Calculated properties

When monoclinic O2Zr (P21/c) is calculated with SevenNet-0 (machine-learned potential), the average volume per atom is 12.2 Å³/atom. In experiments on O2Zr (P21/c), the volume is 11.73 Å³/atom (298 K, diffraction).